Calculated properties

Task: estimate the DFT-PBEsol result for orthorhombic Pt6AuCu5 [Immm].
Answer: cell volume per atom 13.7 Å³/atom

Q: What does DFT-PBEsol give for orthorhombic SrAgBi [Pnma]?
A: The cell volume per atom is 28.0 Å³/atom.
When SrAgBi (P63/mmc) is measured, the volume is 29.10 Å³/atom (diffraction).

Task: estimate the DFT-r2SCAN result for Mn2Ga [Fmmm].
Answer: cell volume per atom 15.6 Å³/atom

Q: What does PET-MAD-S 1.6 (machine-learned potential) give for Ti2PtSi2 [P4/mbm]?
A: The cell volume per atom is 14.8 Å³/atom.

Q: What does DFT-PBEsol give for tetragonal SnC5Si2 [I-4]?
A: The cell volume per atom is 10.2 Å³/atom.

Task: estimate the PET-MAD-S 1.6 (machine-learned potential) result for rhombohedral RbWCl6 [R-3m].
Answer: cell volume per atom 28.0 Å³/atom

Task: estimate the DFT-r2SCAN result for orthorhombic LaPtSi2 [Cmcm].
Answer: cell volume per atom 19.7 Å³/atom

Task: estimate the DFT-HSE06 result for tetragonal lanthanum orthoantimonate [I4_1/a].
Answer: cell volume per atom 14.3 Å³/atom

Task: estimate the DFT-r2SCAN result for trigonal Th2N2Se [P-3m1].
Answer: cell volume per atom 20.3 Å³/atom

Q: What does DFT-PBEsol give for Sc2GaTe [Cmcm]?
A: The cell volume per atom is 21.7 Å³/atom.

Q: What does DFT-r2SCAN give for orthorhombic Ta2Ru5As [Pbam]?
A: The cell volume per atom is 14.5 Å³/atom.

Q: What does DFT-PBEsol give for tetragonal FrK2CrO4 [I-42m]?
A: The cell volume per atom is 19.8 Å³/atom.

Q: What does MACE-MPA-0 (machine-learned potential) give for monoclinic La2Co2Pb3GeSi2 [C2]?
A: The cell volume per atom is 22.5 Å³/atom.

Task: estimate the DFT-PBEsol result for monoclinic HfZrO [P2/m].
Answer: cell volume per atom 15.2 Å³/atom

Q: What does DFT-HSE06 give for tetragonal Li2BeGeSe4 [I-4]?
A: The cell volume per atom is 21.5 Å³/atom.

Task: estimate the DFT-PBEsol result for monoclinic Ni10HgAu [C2/m].
Answer: cell volume per atom 11.7 Å³/atom

Q: What does DFT-HSE06 give for hexagonal Ta2Mn3Au [P6_3/mmc]?
A: The cell volume per atom is 14.0 Å³/atom.

Q: What does DFT-HSE06 give for trigonal NdAlGe2 [P-3m1]?
A: The cell volume per atom is 23.0 Å³/atom.

Task: estimate the PET-OMat-S (machine-learned potential) result for hexagonal Ca6AuSb2 [P-62m].
Answer: cell volume per atom 30.9 Å³/atom

Q: What does DFT-HSE06 give for triclinic K2Al2Se3S [P1]?
A: The cell volume per atom is 30.2 Å³/atom.

Q: What does PET-OMat-S (machine-learned potential) give for tetragonal Pd3Ni [I4/mmm]?
A: The cell volume per atom is 14.3 Å³/atom.

Task: estimate the DFT-PBEsol result for L12 AlCu3.
Answer: cell volume per atom 12.0 Å³/atom

Q: What does r²SCAN+rVV10 give for tetragonal cobalt monoboride [I4_1/amd]?
A: The cell volume per atom is 7.6 Å³/atom.
Measurements on CoB (Pnma) find a volume of 7.86 Å³/atom (diffraction).

Task: estimate the DFT-PBEsol result for triclinic Cu2HgSnS2Se2 [P1].
Answer: cell volume per atom 22.5 Å³/atom